DFT results

formula, space group, system, method, remark, result, measured
orthorhombic CoKO2, Cmme, under biaxial strain of -1% in the (110) plane, DFT (PBEsol), doubtful, mh* (harmonic average over directions) 1.012 m₀, -
trigonal ordered In0.5Al0.5N, P3m1, -, DFT (PBEsol), doubtful, ⟨ε∞⟩ 6.661; directionally averaged long-wavelength refractive index 2.581, -
LaYV2O6, P-3m1, no spin, DFT (PBEsol), -, cell volume per atom 12.8 Å³/atom, -
β-calcium digermanide, -, -, MACE-MPA-0 (machine-learned potential), -, bulk modulus B0 55 GPa, -
B1 indium mononitride, -, -, revPBE+D3(BJ), -, cell volume per atom 12.6 Å³/atom, InN (P63mc): volume 15.39 Å³/atom (diffraction)
La4MnOS6, P63mc, -, DFT (r2SCAN), not the ground state, ΔEf -2.50 eV atom⁻¹, -
trigonal InBN2, P3m1, -, DFT (r2SCAN), -, calculated band gap Eg 1.19 eV, -
orthorhombic ordered Sn0.5Si0.5O2, Cmmm, -, HSE06@PBE, -, calculated band gap Eg 4.03 eV, -